First-principles data

When hexagonal Cs2MgScCl6 in No. 187 is calculated with HSE06, the theoretical least direct gap is 1.79 eV.

When cubic NbRhSn in No. 216 is calculated with HSE06, the theoretical least direct gap is 1.54 eV.

We ran r²SCAN on rhombohedral AlNbMoO7 in No. 146 and found that its theoretical least direct gap is 3.95 eV.

We ran r2SCAN+rVV10 on monoclinic Ag(IO3)2 in No. 14 and found that its theoretical least direct gap is 0.90 eV.

We ran HSE06 on monoclinic Sr3BeSiP4 in No. 5 and found that its theoretical least direct gap is 1.77 eV.

When monoclinic Mg2Sn2SbP3 in No. 5 is calculated with r2SCANh, the theoretical least direct gap is 1.69 eV, the density is 3.86 g/cm³ and the energy above competing phases is 49 meV/atom.

When aravaipaite (Pb3AlF9·H2O) in No. 2 is calculated with r2SCAN+rVV10, the theoretical least direct gap is 5.34 eV.

When orthorhombic Tb2SnS5 in No. 55 is calculated with PBE (remark: 4f levels left out), the theoretical least direct gap is 0.18 eV.

When orthorhombic BaCuScTe3 in No. 63 is calculated with HSE06, the theoretical least direct gap is 1.27 eV.

When LaGeRuO6 in P-31m is calculated with r²SCAN, the theoretical least direct gap is 1.36 eV.

When ScNbS2Br5 in C2/m is calculated with HSE06, the theoretical least direct gap is 2.51 eV.

We ran HSE06 on monoclinic Li5CuF6 in No. 12 and found that its theoretical least direct gap is 4.27 eV, its density is 3.32 g/cm³ and its energy above competing phases is 93 meV/atom.

We ran r²SCAN on Na2PbTiO4 in C2 (no spin) and found that its theoretical least direct gap is 3.96 eV.

We ran r²SCAN on briartite (Cu2FeGeS4) and found that its theoretical least direct gap is 0.82 eV.

We ran HSE06 on LiAl2SbO6 in Pmn21 and found that its theoretical least direct gap is 5.46 eV.

When NbTeI3 in P2/c is calculated with HSE06, the theoretical least direct gap is 1.28 eV.

We ran PBEsol on α-V2O5 in No. 59 and found that its theoretical least direct gap is 2.08 eV. In experiments on V2O5 (Pmmn), the smallest direct gap is 2.3 eV (powder, diffuse reflectance).

We ran HSE06 on orthorhombic Mg2MnH7 in No. 42 and found that its theoretical least direct gap is 3.87 eV.

We ran r²SCAN on orthorhombic BaTa2Se4 in No. 25 (spin-restricted) and found that its theoretical least direct gap is 0.81 eV.

We ran HSE06 on trigonal Bi2Ge2Te5 in No. 156 and found that its theoretical least direct gap is 0.63 eV.

We ran HSE06 on MgAl2H8 in P1 and found that its theoretical least direct gap is 4.43 eV.

When monoclinic Fe3O5 in No. 12 is calculated with r²SCAN, the theoretical least direct gap is 0.73 eV.

When triclinic Eu3SnI8 in No. 1 is calculated with r2SCAN+rVV10, the theoretical least direct gap is 0.91 eV.

We ran HSE06 on orthorhombic Tl2CO3 in No. 36 and found that its theoretical least direct gap is 3.72 eV.